Simulation summary

1. SnPd$_2$Sm (P6$_3$/mmc): GGA-PBE (remark: 4f moments left out) magnetic moment per atom 0.0 μB per atom
2. Fe$_5$BaO$_7$ (P1): r²SCAN+U magnetic moment per atom 0.3 μB per atom
3. InHgF$_5$ (Pmmm): HSE average volume per atom 17 Å^3/atom
4. As$_3$S$_6$I (P1): r²SCAN+D4 ΔH$_f$ -0.1 eV per atom
5. RuFeO$_4$ (P2$_1$/c): HSE largest atom-resolved magnetic moment 3.95 μ_B, μ$_{0M}$ 0.00 T
6. Si$_2$P$_2$Se (Cc): r²SCAN magnetic moment per atom 0.0 μB per atom
7. FeF$_3$·2H$_2$O (C2/m): r²SCAN+U+rVV10 largest atom-resolved magnetic moment 4.06 μ_B, μ$_{0M}$ 0.00 T, magnetic energy difference ΔE = E$_{other}$ − E$_{FM}$ (lowest-energy other order) -65 meV per magnetic atom
8. RaBaC$_2$O$_6$ (R3m): r²SCAN magnetic moment per atom 0.0 μB per atom
9. vanadium(III) oxyfluoride (Ama2): r²SCAN+rVV10 ΔH$_f$ -3.0 eV per atom
10. V$_2$CrO$_6$ (P4$_2$nm): r²SCAN+U theoretical minimum vertical gap between the valence and conduction bands 0.35 eV
11. ZrMgN$_2$ (P4/mmm): r²SCAN volumetric mass density 5.27 g/cm^3, cohesive energy 5.78 eV per atom, density of states at the Fermi level 0.13 per eV per atom
12. TcTiO$_4$ (Cmmm), element: Tc: PBEsol+U+V average linear-response Hubbard U 5.04 eV, mean linear-response V (metal–ligand) 1.29 eV, fraction of d character at the top of the valence band in PBEsol+U+V 28 %
13. TiNi6Al (P-6m2): r²SCAN ΔH$_f$ -0.4 eV per atom
14. K2TlBi (Fm-3m): r²SCAN volumetric mass density 5.58 g/cm^3, energy above the convex hull of competing phases 88 meV per atom, cohesive energy 1.85 eV per atom
15. Bi2Se2S (P3m1): r²SCAN+D4 ΔH$_f$ -0.4 eV per atom
16. W$_2$CuLuO$_8$ (P$\bar{1}$): a learned potential, at 300 K with vibrations, on a structure that the potential relaxed and DFT didn't MLIP atomic volume at 300 K with phonon contributions 12.50 Å^3/atom; vs observed: W2CuLuO8 (P2/c): volume = 12.02 Å³/atom (diffraction)
17. Rb2LiCoF6 (P-3m1): r²SCAN+U ΔH$_f$ -2.8 eV per atom
18. Ni$_9$O$_8$F$_2$ (C2/m): r²SCAN+U (remark: the magnetic order is undecided) magnetic moment per atom 0.0 μB per atom
19. BaLi$_2$Cl$_4$ (I$\bar{4}$2m): r²SCAN+rVV10 ΔH$_f$ -2.3 eV per atom
20. Mn$_2$VH$_2$ (C2/m): r²SCAN ΔH$_f$ -0.1 eV per atom
21. ordered Na$_{2.5}$Li$_{0.5}$Sb (P4/nmm): r²SCAN+rVV10 ΔH$_f$ -0.6 eV per atom
22. ScTl$_2$KF$_6$ (R$\bar{3}$): r²SCAN average volume per atom 18 Å^3/atom
23. AgCoF3 (Imma): r²SCAN transport spin polarization for the optimal current direction 0.0 %, max. AM spin splitting 0.00 eV, avg. altermagnetic splitting ΔE$_{avg}$ 0.000 eV, E(lowest non-altermagnetic order) − E(lowest altermagnetic order) -24.1 meV per magnetic atom
24. orthorhombic SmSb2Te (Cmcm): r²SCAN average volume per atom 31 Å^3/atom
25. NbPSe$_3$ (R$\bar{3}$): r²SCAN+rVV10 theoretical minimum vertical gap between the valence and conduction bands 0.30 eV
26. Tl$_5$Sm$_3$ (Cmcm): GGA-PBEsol f-electron excitation energy to the unoccupied bands in the Hubbard-I approximation 5.8 eV
27. FeMnO$_4$ (I4$_1$md), transition: Curie: r²SCAN+U fit to orders paramagnetic Curie temperature θ$_p$ by total-energy mapping of magnetic orders 254 K, magnon bandwidth from energy mapping 188 meV, spin stiffness D (fit to magnetic orderings) 605 meV Å²
28. AlAgCl$_5$ (C2/m): r²SCAN+rVV10 volumetric mass density 2.53 g/cm^3, energy above the convex hull of competing phases 42 meV per atom, cohesive energy 3.18 eV per atom
29. Na$_3$Ag$_2$CuC$_6$N$_6$ (C2/m): r²SCAN average volume per atom 17 Å^3/atom
30. MoTa$_5$B$_4$ (Pmmm): GGA-PBE ΔH$_f$ -0.7 eV per atom
31. barium nickel trioxide (P6$_3$mc): GGA-PBE magnetic moment per atom 0.0 μB per atom
32. CaMgSn (F-43m): r²SCAN ΔH$_f$ -0.4 eV per atom